Formula, Symmetry, System, measured, Functional, Remark, Result
ZrSbSe(100) surface, Immm, 5.6 Å film, -, HSE06, doubtful, density of states within about 0.2 eV of the Fermi energy 0.354 states/eV per atom
V₄SnC₂Se(112̄0) surface, P6̄m2, 7.7 Å film, -, rev-vdW-DF2, doubtful: it includes the strain energy of another functional's geometry, surface energy γ 2.09 J/m²
In₂AlSb₃, P1, "point defect Se_Sb (next to 3 Al, 1 In and 2 Sb), 1 in 18", -, WC, doubtful: it includes the strain energy of another functional's geometry, substitution energy -0.56 eV
FeSi-type RuSi, -, -, band gap 0.26 eV (electrical transport), HSE06, -, calculated largest spacing between adjacent energy levels near the Fermi level 0.778 eV; calculated HOMO-LUMO gap 0.778 eV